Calculated properties

| Crystal | Space group | Case | Functional | Remark | K$_0$ [GPa] | experiment |
|---|---|---|---|---|---|---|
| BiSbSe2Te | R3m | - | PET-MAD-S 1.6+D3(BJ) (machine-learned potential) | - | 35 | BiSbSe2Te (alloy, R-3m): bulk modulus = 46.5 GPa (high-pressure X-ray diffraction) |
| ordered Cd$_{0.5}$Zn$_{0.5}$Te | P3m1, No. 156 | - | PW91 | - | 38 | - |
| beta-HgS | F-43m | - | PET-OMat-S+D3(BJ) (machine-learned potential) | - | 56 | HgS (cinnabar, P3121): bulk modulus = 19.4 GPa (diamond-anvil powder XRD) |
| InO$_3$Ta | R32, No. 155 | - | DFT (PBE) | - | 109 | - |
| bcc Fe | Im-3m, No. 229 | - | DFT (r2SCAN) | - | 183 | bulk modulus = 160 GPa (bcc) |
| ordered MgS$_{0.25}$Se$_{0.5}$Te$_{0.25}$ | Pm, No. 6 | - | PET-OMat-S+D3(BJ) (machine-learned potential) | - | 47 | - |
| AuCuI$_2$ | R3m, No. 160 | - | DFT (PBEsol) | - | 45 | - |
| L12 Fe3Ga | Pm-3m | - | DFT (PBEsol) | - | 189 | - |
| C$_4$In$_4$Th | I4/m, No. 87 | - | PET-OMat-S (machine-learned potential) | - | 110 | - |
| Ti3VSi8 | Cm | - | PET-OMat-S (machine-learned potential) | - | 136 | - |
| ordered In$_{0.5}$GaAl$_{0.5}$O$_3$ | Cm, No. 8 | - | DFT (PBE) | - | 136 | - |
| Bi$_2$Cu$_4$Na | R-3m, No. 166 | - | MACE-MPA-0 (machine-learned potential) | doubtful: it relaxed to a cell whose proportions differ from the given one's by over 8% | 35 | - |
| TiNbAl6 | C2/m | - | PET-OMat-S (machine-learned potential) | - | 115 | - |
| SnSi3C4 | Amm2 | - | GFN1-xTB (tight binding) | - | 194 | - |
| CGe$_2$Si$_9$ | P3m1, No. 156 | - | PET-MAD-S 1.6 (machine-learned potential) | - | 93 | - |
| CaF2-type NiSi$_2$ | - | - | DFT-LDA | - | 161 | - |
| Li2MnO2 | Immm | - | MACE-MPA-0 (machine-learned potential) | not the ground state; doubtful: it relaxed to a cell whose proportions differ from the given one's by over 8% | 68 | - |
| AgAlLi$_2$ | F-43m, No. 216 | - | PET-OMAD-S (machine-learned potential) | - | 53 | - |
| ScGaAl2N4 | Cm | - | DFT (PBEsol) | - | 179 | - |
| AuLiS$_2$ | P-1, No. 2 | ordering with P-1 symmetry, 64% of pairs unlike | SevenNet-l3i5 (machine-learned potential) | - | 16 | - |
| Bi$_2$GeSe$_4$ | R-3m, No. 166 | - | DFT-LDA | - | 57 | - |
| Au | Fm-3m | - | DFT (r2SCAN) | - | 156 | bulk modulus = 169 GPa (polycrystal, hard-drawn) |
| Se$_4$Ta | P4/mcc, No. 124 | - | DFT (PBEsol) | - | 55 | - |
| C$_2$In$_2$LiTl | P-6m2, No. 187 | - | DFT (r2SCAN) | - | 36 | - |
| AlIn$_3$N$_7$Sc$_3$ | Cm, No. 8 | - | MACE-MPA-0 (machine-learned potential) | - | 181 | - |
| MoSi$_3$TiW | Amm2, No. 38 | - | MACE-MPA-0 (machine-learned potential) | - | 219 | - |
| HfO$_5$W | Pmma, No. 51 | - | DFT (PBEsol) | - | 205 | - |
| MgSrTe$_2$ | P4/mmm, No. 123 | - | DFT (PBEsol) | - | 40 | - |
| HfC | Fm-3m | on the lattice of HfN | DFT (PBE) | - | 318 | unstrained HfC (Fm-3m): bulk modulus = 241 GPa (298 K) |
| AlAuCaLi | F-43m, No. 216 | - | SevenNet-l3i5 (machine-learned potential) | - | 51 | - |
| Cd$_2$Sb$_2$Te$_5$ | P-3m1, No. 164 | - | PET-OMat-S+D3(BJ) (machine-learned potential) | - | 45 | - |
| Ni | Fm-3m | - | WC | - | 228 | bulk modulus = 180 GPa (fcc) |